Calculated properties

TlGaSeTe (#164), freestanding sheet, 2 monolayers
functional: r²SCAN+rVV10
average DOS within approximately ±0.2 eV of the Fermi level: 0.077 states/eV per atom

ordered Ga0.4Al0.6Sb0.8As0.2 (#160)
functional: PBEsol+D3(BJ)
remark: doubtful: it includes the strain energy of another functional's geometry
enthalpy of formation: -0.08 eV/atom

YGa2, slab cut parallel to the (11-20) plane, ~13 Å thick, outermost Ga replaced by Pb
functional: r2SCAN
work function Φ: 4.00 eV

Pb9Cd3Se4S2Te6 (#12)
functional: PET-OMAD-S (machine-learned potential)
enthalpy of formation: -0.42 eV/atom

2H-WS2 (P63/mmc), sheet, 5 layers
functional: HSE06@PBE
IP: 5.33 eV
expt.: WS2 (R3m): ionisation energy 5.74 eV (film, 1 layer)

ordered PdGe0.5Si0.5 (#4), (001)-oriented surface, 5.4 Å thick film
functional: PBE
γ_surf: 0.68 J/m^2

M-yttrium niobate, (010)-oriented surface, 5.5 Å thick film
functional: PET-OMAD-S+D3(BJ) (machine-learned potential)
γ_surf: 1.64 J/m^2

SnSe2 (tin diselenide) (#227), (001)-oriented surface, 11.1 Å thick film
functional: HSE06@PBE
calculated lowest direct band-gap energy E_dir: 0.887 eV
expt.: bulk SnSe2 (P-3m1): smallest direct gap 1.62 eV (optical measurement)

Y3Sc2InN6 (#25), neutral vacant nitrogen site (site 4 of 6), 24-atom supercell, elemental reference states
functional: PET-OMAD-S (machine-learned potential)
energy of formation: 2.49 eV

VNbO4 (#51)
functional: r2SCAN
average DOS within approximately ±0.4 eV of the Fermi level: 0.331 states/eV per atom
spin polarization near the Fermi level: 65.30 %
largest local spin magnetic moment μ_spin: 1.147 Bohr magnetons

Ti2ZrCN2 (I4mm), S substituting for N (next to 2 Ti and 4 Zr), 1 in 10
functional: LDA
remark: doubtful: it includes the strain energy of another functional's geometry
substitution energy: 3.51 eV

hexagonal lanthana (#164), (0001)-oriented surface, 12.1 Å thick film
functional: PBEsol
calculated E_gap: 4.01 eV
expt.: bulk La2O3 (P-3m1): band gap 6.0 eV